(CH9N6)(C2H3O2N6) (P-1): calculated and measured properties

Volume: calculated: r2SCAN+rVV10 8.58 Å³/atom; HSE06+D3 8.94 Å³/atom | measured: 9.06 Å³/atom (200 K, diffraction)